Simulation summary

crystal, symmetry, system, functional, remark, calculated band gap [eV], expt.
hexagonal manganese cadmium germanide Mn3CdGe2, P6/mmm, -, r2SCAN+rVV10, -, 0.00, -
tetragonal magnesium zinc oxide MgZn3O4(100), I4/mmm, 4.3 Å slab, HSE, -, 2.68, "Mg0.25Zn0.75O (alloy, wurtzite, P63mc): band gap 3.8 eV (film, 300 K, optical absorption)"
orthorhombic uranium platinum germanide UPtGe, Imm2, -, HSE, -, 0.00, -
scrutinyite (PbO2), -, "(010) face, 11.9 Å slab", HSE, -, 1.18, "bulk PbO2 (β, P42/mnm): optical gap 1.7 eV"
tetragonal Rh-Co compound Rh4Co5, I4/mmm, -, rev-vdW-DF2, -, 0.00, -
trigonal Y-Pt-In-Ga compound Y2Pt4InGa(10-10), P-3m1, 11.5 Å slab, v2-sregTM, -, 0.00, -
monoclinic rubidium beryllium phosphide RbBe4P3, C2/m, -, HSE, -, 1.20, -
cubic magnesium telluride MgTe, Fm-3m, -, HSE, -, 1.04, MgTe (F-43m): band gap 3.67 eV (2 K)
monoclinic Mg-Pd-Au compound Mg2PdAu8(001), C2/m, 12.4 Å slab, HSE, -, 0.00, -
tetragonal Au-Ag-In compound Au2AgIn(100), I-4m2, 6.1 Å slab, HSE, -, 0.00, -
monoclinic zirconium vanadium telluride Zr2VTe4(110), C2/m, 11.2 Å slab, GGA-PBEsol, -, 0.00, -
orthorhombic calcium bismuth oxide Ca2Bi2O7, Imma, -, HSE, -, 1.99, -
tetragonal Hf2CN(100), P4/nmm, 6.4 Å slab, HSE, -, 0.00, -
Sc-Ni-In compound Sc2Ni2In, -, "(100) thin film, slab thickness of about 7 Å, surface indexed in the ordered cell", r²SCAN, -, 0.00, -
tetragonal W-Fe-Pt compound WFePt2, I4/mmm, -, vdW-DF-C09, -, 0.00, -
orthorhombic Mn-Fe-Pt-Co compound MnFe5PtCo, Amm2, -, BEEF-vdW, -, 0.00, -
orthorhombic K5H4F, Immm, -, r2SCAN+rVV10, -, 4.02, -
monoclinic Al2Ga2TeSeS2, Pm, -, M06-SX, -, 1.92, -
Ba6CaMg, -, "(100) film, about 10 Å thick ({110} on the underlying tetragonal axes), with Li for the outermost Ca", HSE, -, 0.00, -
Cu5In, P-62m, -, HSE, -, 0.00, -
monoclinic Zr-Ni compound Zr2Ni7, C2/m, -, SOGGA, -, 0.00, -
orthorhombic iridium platinum boride IrPtB4, Pmm2, -, HSE, -, 0.00, -
SnGeTe2, Cm, -, optB86b-vdW, -, 0.15, -
trigonal SiTe, P-3m1, "free-standing 2D crystal, 1-layer", HSE03+SOC, doubtful, 0.26, "bulk SiTe (amorphous): optical gap 1.24 eV (mobility edge to mobility edge transition, pump-probe reflectivity)"